| Crystal | Symmetry | System | lab value | Functional | Computed minimum direct band gap [eV] |
|---|---|---|---|---|---|
| (11-20) InAlPAs surface | R3m, no. 160 | 8.1 Å film | - | HSE06@PBE | 2.211 |
| (1 1 0) cubic LaH3 surface | - | 7.8 Å film | bulk LaH3 (Fm-3m): optical gap 1.87 eV | PBE | 0.670 |
| ZrSiO4 | I41/amd | (110) surface, 7.1 Å film | - | PBE0@PBE | 6.885 |
| (1 1 0) LiAgCl2 surface | P4/mmm, no. 123 | 13.3 Å film | - | HSE06@PBE | 4.532 |
| Zn5Se4Te | R3m | (11-20) surface, 8.0 Å film | - | LDA | 1.763 |
| (11-20) ordered In0.5Al0.5N surface | R3m, no. 160 | 6.7 Å film | In0.5Al0.5N (alloy, wurtzite, P63mc): optical gap 2.56 eV (film, sputtered on sapphire, degenerate n-type 10^20-10^21 cm-3, Burstein-Moss shifted) | PBEsol+D3 | 1.183 |
| (0 1 0) ordered In0.5Ga0.5N surface | Pmc2_1, no. 26 | 5.8 Å film | In0.5Ga0.5N (alloy, wurtzite, P63mc): band gap 1.75 eV (film, 295 K, optical absorption) | HSE06@PBE | 1.818 |
| Si-I | - | - | smallest direct gap 3.48 eV | WC | 2.544 |
| (0 1 0) Ga3As2Sb surface | Imm2, no. 44 | 18.8 Å film | - | HSE06+D3(BJ) | 1.053 |
| (11-20) Ga2AlPAs2 surface | P3m1, no. 156 | 6.0 Å film | - | SCAN | 0.823 |
| (1 1 0) β-GaN surface | - | 8.0 Å film | bulk GaN (zincblende, F-43m): band gap 3.3 eV (0 K, direct) | HSE06@PBE | 2.645 |
| ZrO2 | P4_2/nmc, no. 137 | - | ZrO2 (tetragonal, P42/nmc): smallest direct gap 5.87 eV (film, nanostructure, 5 nm layers in Al2O3 nanolaminate, Al2O3 absorption subtracted, optical transmission and reflection) | GLLB-SC | 7.309 |
| (0 1 0) AlNbO4 surface | Pnc2, no. 30 | 9.2 Å film | - | HSEsol | 4.302 |
| vacancy-ordered double perovskite Cs2SnCl6 | Fm-3m | (110) surface, 7.3 Å film | bulk Cs2SnCl6 (cubic vacancy-ordered double perovskite, Fm-3m): optical gap 3.97 eV (powder, UV-visible reflectance/absorption) | PBEsol | 2.926 |
| (0001) hexagonal LaCl3 surface | P6_3/m, no. 176 | 4.4 Å film | bulk LaCl3 (P63/m): band gap 7.0 eV | HSE06@PBE | 7.264 |
| (10-10) hexagonal diamond Sn surface | P6_3/mmc, no. 194 | 8.0 Å film, hydrogen-capped | bulk Sn (Fd-3m): band gap 0 eV (at an unstated temperature) | PBEsol | 0.654 |